Crystal & Space group & Case & Functional & Average volume per atom [Å^3/atom] & measured \\
\hline
Ru2Ni3Si10 (ruthenium nickel silicide) & No. 139 & - & PET-OMat-S (machine-learned potential) & 14.1 & - \\
intermetallic LaZn2 & No. 74 & under 4 GPa & r2SCAN meta-GGA & 20.4 & LaZn2 (Imma) at ambient pressure: volume 23.00 Å³/atom (diffraction) \\